TiPd in R3̄m, no. 166 / MEAM (force field) / V/N 16 A^3/atom [measured: TiPd (Pm-3m): volume = 16.08 Å³/atom (diffraction)]
GeSi2N4 in Imma, -0.8% biaxial strain in the (001) plane / DFT (PBEsol) / V/N 9 A^3/atom